{"formula": "beta-tin", "xc": "PBE", "volume per atom [Å³ per atom]": 28.5, "lab value": "volume = 27.06 Å³/atom (298 K, diffraction)"}